{"formula": "ordered Hf₀.₅Zr₀.₅O₂", "sg": "P4/mmm", "xc": "r2SCAN meta-GGA", "volume [Å³ per atom]": 10.9}
{"formula": "PtAl", "sg": "P6̄m2", "xc": "PET-OMat-S (machine-learned potential)", "volume [Å³ per atom]": 15.2}
{"formula": "ordered Al₀.₇₅In₀.₂₅As", "sg": "P4̄3m", "case": "-1% uniaxial deformation along [110]", "xc": "PBE+D3", "volume [Å³ per atom]": 24.3}
{"formula": "In5Ga3N8", "sg": "P-4", "case": "+1% biaxial strain in the (001) plane", "xc": "GFN1-xTB (tight binding)", "energy relative to the unstrained cell [meV/atom]": 1.077, "mean in-plane stress, positive in tension [GPa]": 1.111}
{"formula": "ordered Zn₀.₇₅Hg₀.₂₅Se", "sg": "Pm", "xc": "DFT (PBEsol)", "energy of formation [eV per atom]": -0.53}
{"formula": "Mn₂OS", "sg": "P6̄m2", "case": "pressure: 10 GPa", "xc": "MACE-MPA-0 (machine-learned potential)", "volume [Å³ per atom]": 13.8}
{"formula": "ordered W₀.₇₅Mo₀.₂₅S₂", "sg": "P6̄m2", "xc": "HSE06 hybrid DFT", "computed smallest direct gap [eV]": 1.957, "lab value": "W0.75Mo0.25S2 (alloy, P63/mmc): optical gap = 1.9 eV (1 layer, reflectance contrast at room temperature)"}
{"formula": "Pb2ZrTiO6", "sg": "Pmm2", "case": "+1% biaxial strain in the (001) plane, other dimensions held", "xc": "DFT (PBE)", "energy relative to the unstrained cell [meV/atom]": 2.410, "mean in-plane stress, positive in tension [GPa]": 2.635}
{"formula": "delta-CsPbI₃", "sg": "Pnma", "xc": "DFT (PBEsol)", "remark": "doubtful", "energy relative to the Pm-3m structure [meV/atom]": -52.70}
{"formula": "AlTaO₄", "sg": "P2/c", "xc": "DFT (PBEsol)", "density [g/cm³]": 7.477, "mean distance to the nearest neighbour [Å]": 1.901, "lattice constant a [Å]": 4.530, "lattice constant b [Å]": 5.457, "lattice constant c [Å]": 4.888, "β of the conventional cell [°]": 91.40, "lab value": "AlTaO4 (alumotantite, Pbcn): density = 7.47 g/cm³"}
{"formula": "InCrO3", "sg": "R3c", "xc": "DFT (PBE)", "largest spin moment on one atom [μB]": 2.705, "hole mass (harmonic mean over directions) [m_e]": 3.167, "lab value": "InCrO3 (Pnma): ordered moment = 2.5 μB (for Cr, 1.5 K, neutron powder diffraction)"}
{"formula": "MgGeO₂", "sg": "Cmc2₁", "case": "+0.75% uniaxial deformation along [010]", "xc": "rev-vdW-DF2", "lattice constant a [Å]": 4.285, "lattice constant b [Å]": 4.545, "lattice constant c [Å]": 9.928, "density [g/cm³]": 4.430, "mean distance to the nearest neighbour [Å]": 1.942, "shortest distance from Ge to its first shell of neighbours [Å]": 1.906}